Simulation summary

At the r²SCAN level, Sn4CuAu3 (space group P2/m, No. 10) shows a volume of 22 Å³ per atom.
At the GGA-PBEsol level, half-Heusler SnPtMn (+1% biaxial strain in the (111) plane) shows a volume of 19 Å³ per atom. In the lab, unstrained SnPtMn (F-43m) shows a volume of 20.47 Å³/atom (diffraction).
According to rVV10, WTe3O12 (space group Pmm2, No. 25) has a volume of 12 Å³ per atom.
At the SevenNet-l3i5+D3(BJ) (machine-learned potential) level, Sc4InN5 (space group I4/mmm) (+1.5% biaxial strain in the (001) plane) shows a volume of 12 Å³ per atom.
At the MACE-MPA-0 (machine-learned potential) level, HfSiC2 (space group P63mc, No. 186) shows a volume of 13 Å³ per atom.
According to r²SCAN, Hf2SiN4 (space group Fd-3m, No. 227) (+1% biaxial strain in the (111) plane) has a volume of 12 Å³ per atom.
According to GGA-PBE, cubic HfO2 (space group Fm-3m) has a volume of 11 Å³ per atom. In experiments on it, the volume is 11.15 Å³/atom (diffraction).
At the GGA-PBE level, alpha-Ta shows a volume of 18 Å³ per atom. Experiment gives it a volume of 18.01 Å³/atom (diffraction).
According to GGA-PBEsol, Ga8P3NAs4 (space group R3m, No. 160) (+0.75% biaxial strain in the (0001) plane) has a volume of 20 Å³ per atom.
According to PBE+D3, rhombohedral SbI3 (space group R-3) has a volume of 40 Å³ per atom. Experiment gives it a volume of 42.20 Å³/atom (diffraction).
According to GGA-PBE, MoTiN2 (space group R-3m, No. 166) (at 6 GPa) has a volume of 10 Å³ per atom.
At the GGA-PBEsol level, cubic perovskite SrNbO3 (space group Pm-3m) shows a volume of 13 Å³ per atom. In experiments on SrNbO3 (Pnma), the volume is 13.07 Å³/atom (diffraction).
According to vdW-DF-C09, B2 AgMg (space group Pm-3m, No. 221) (at 2 GPa) has a volume of 17 Å³ per atom. In the lab, AgMg (Pm-3m) at ambient pressure shows a volume of 18.16 Å³/atom (diffraction).
According to vdW-DF-cx, Sc2AlAs3 (space group P-6m2) has a volume of 20 Å³ per atom.
According to RPBE, Al2PAs (space group P-4m2) has a volume of 23 Å³ per atom.
According to vdW-DF2, Sr2HfTiO6 (space group I4/m) (-1% biaxial strain in the (001) plane) has a volume of 13 Å³ per atom.
At the r2SCAN+rVV10 level, CsKAgLaCl6 (space group F-43m) shows a volume of 32 Å³ per atom.
According to r²SCAN, Sc2Ca2CAs2 (space group P-6m2, No. 187) has a volume of 23 Å³ per atom.
According to LDA, ZrMoSe4 (space group P-6m2, No. 187) (+1% biaxial strain in the (0001) plane) has a volume of 22 Å³ per atom.
At the r²SCAN level, WZr4C5 (space group R-3m, No. 166) (+1% biaxial strain in the (0001) plane) shows a volume of 13 Å³ per atom.
At the GGA-PBEsol level, Co5Ir (space group Cmmm, No. 65) (-1% uniaxial strain along [100]) shows a volume of 11 Å³ per atom.
According to r²SCAN, Sc2YN3 (space group I4/mmm, No. 139) has a volume of 13 Å³ per atom.
At the GGA-PBEsol level, IrGa2 (space group P4/mmm, No. 123) shows a volume of 17 Å³ per atom. Measurements on IrGa2 (Cmcm) find a volume of 15.32 Å³/atom (diffraction).
At the vdW-DF-cx level, CdSnO2 (space group P21/m) shows a volume of 17 Å³ per atom.